trigonal SnTiS2Se2 (space group P3m1, No. 156) was studied in rVV10, where its elastic constant C44 equals 8.20 GPa and its Poisson's ratio (Hill average) equals 0.275.

Within DFT (r2SCAN), monoclinic ordered Ge0.75Sn0.25 (space group P2_1/m, No. 11) (+1.6% biaxial strain in the (001) plane) is found to have a density of states within about 0.2 eV of the Fermi level of 0.084 states/eV per atom, an energy relative to the unstrained cell of 4.756 meV/atom and a mean in-plane stress, positive in tension of 1.986 GPa.

ZrPdSn (space group F-43m) was studied in DFT-PBEsol, where its volume equals 20.9 Å³/atom. As measured, ZrPdSn (F-43m) has a volume of 21.05 Å³/atom (diffraction).

Within LDA (VWN), Co2HfSi2 (space group I4/mmm) (at 4 GPa) is found to have a theoretical band gap of 0.00 eV.

Within DFT-PBE, rock-salt CaS (space group Fm-3m, No. 225) (at 0.5 GPa) is found to have a hole mass (harmonic mean over directions) of 0.503 m_e.

orthorhombic Mg3Cd2Zn3S8 (space group Cmm2, No. 35) was studied in DFT (r2SCAN), where its formation energy equals -1.18 eV/atom.

hexagonal InP (space group P6_3mc, No. 186) (at 10 GPa) was studied in r²SCAN+D4 (remark: without LO-TO splitting), where its highest zone-center phonon frequency equals 390 cm-1. In experiments on InP (zinc blende, F-43m) at ambient pressure, the highest zone-centre phonon is 305 cm⁻¹ (single crystal, 300 K, Raman scattering).

Within optB88-vdW, hexagonal ordered W0.5Mo0.5S2 (space group P-6m2, No. 187) is found to have a theoretical band gap of 0.92 eV. As measured, W0.5Mo0.5S2 (alloy, P63/mmc) has a band gap of 1.4 eV (photoluminescence at ambient conditions).

PdAl (space group R-3m) (on the lattice of AuAl) was studied in AM05, where its density of states within about 0.2 eV of the Fermi level equals 0.348 states/eV per atom and its mean Fermi velocity equals 8.522 10⁵ m/s.

orthorhombic Ge2SbS2I3 (space group Cmcm, No. 63) was studied in DFT (LDA), where its mean electron effective mass equals 0.21 m_e.

monoclinic In3Ga3S2Se4 (space group Cm, No. 8) was studied in DFT (LDA), where its hole mass (harmonic mean over directions) equals 0.167 m_e.

trigonal SiC (space group P3m1, No. 156) was studied in DFT-PBE, where its volume equals 10.5 Å³/atom. In the lab, SiC (24-layer polytype, R3m) shows a volume of 10.37 Å³/atom (diffraction).

Within DFT (LDA), hexagonal WPI (space group P-6m2, No. 187) is found to have a density of states within about 0.2 eV of the Fermi level of 0.547 states/eV per atom.

Within GW (G0W0@PBE), trigonal CaMg2Bi2 (space group P-3m1, No. 164) (+3% uniaxial strain along [0001]) is found to have a theoretical band gap of 1.04 eV.

Within r²SCAN+D4, rock-salt CaSe (space group Fm-3m, No. 225) (at 0.5 GPa) is found to have a volume of 25.6 Å³/atom.

hexagonal diamond (C) was studied in DFT-PBE, where its elastic Debye temperature equals 2224 K. In experiments on C (diamond, Fd-3m), the Debye temperature is 1860 K (approximate).

tetragonal CdSnO2 (space group P4mm, No. 99) (on the lattice of MgSnO2) was studied in r²SCAN+D3(BJ), where its theoretical smallest direct gap equals 1.235 eV.

SnNbS4 (space group P3m1) was studied in r²SCAN+D3(BJ), where its formation energy equals -0.87 eV/atom.

rhombohedral Zr5Al2C3 (space group R-3m, No. 166) was studied in DFT-PBE (remark: doubtful), where its density of states within about 0.2 eV of the Fermi level equals 0.286 states/eV per atom.

Within DFT (LDA), orthorhombic TlInAsCl (space group Fmmm, No. 69) is found to have a volume of 25.7 Å³/atom.

cubic CdAg2Sn (space group F-43m, No. 216) was studied in PET-OMat-S (machine-learned potential), where its volume equals 21.3 Å³/atom.

Within WC, CaZn3O4 (space group Amm2) is found to have a bulk modulus of 121 GPa.

Within DFT-PBE, rhombohedral K3Au3Sb2 (space group R-3m, No. 166) (+0.75% uniaxial strain along [0001]) is found to have a lattice constant a of 6.364 Å, a lattice constant c of 21.90 Å, a density of 6.173 g/cm³, a mean distance to the nearest neighbour of 3.078 Å, a shortest distance from Au to its first shell of neighbours of 2.699 Å and a longest distance from Au to its first shell of neighbours of 2.699 Å. When unstrained K3Au3Sb2 (R-3m) is measured, a = 6.198, c = 21.52 Å (diffraction).

rhombohedral InFe3O6 (space group R3, No. 146) was studied in PW91+U, where its largest spin moment on one atom equals 4.305 μB.

Within DFT (LDA), zinc-blende BN is found to have a mean electron effective mass of 0.39 m_e.

monoclinic B2NP (space group C2/m, No. 12) (at 1.5 GPa) was studied in PET-OMat-S+D3(BJ) (machine-learned potential), where its volume equals 11.2 Å³/atom.

rhombohedral ordered Hf0.8Zr0.2N (space group R-3m, No. 166) was studied in MACE-MPA-0 (machine-learned potential) (remark: without LO-TO splitting), where its highest zone-center phonon frequency equals 460 cm-1.

Within DFT-PBEsol, orthorhombic Sb2V2P3Cl3 (space group Pmm2, No. 25) (at 1.5 GPa) is found to have a net magnetic moment of 0.37 μB/atom.

rhombohedral Mn2Ni4InGa (space group R-3m, No. 166) (-3.6% uniaxial strain along [1-100]) was studied in DFT (r2SCAN), where its net magnetic moment equals 1.14 μB/atom. In the lab, unstrained Mn2Ni4InGa (alloy, Fm-3m) shows a saturation moment per atom of 1.034 μB (6 K, SQUID magnetometry).

Within DFT (LDA), ThGa2 (space group P6/mmm) is found to have a density of states within about 0.2 eV of the Fermi level of 0.235 states/eV per atom and a mean Fermi velocity of 4.684 10⁵ m/s.

tetragonal Fe (space group I4/mmm, No. 139) was studied in DFT-PBEsol, where its volume equals 10.2 Å³/atom. As measured, Fe (Im-3m) has a volume of 11.70 Å³/atom (8 K, diffraction).

Within DFT-PBEsol, monoclinic GeSi2O6 (space group C2, No. 5) (-1.2% uniaxial strain along [001]) (remark: doubtful) is found to have a hole mass (harmonic mean over directions) of 3.239 m_e.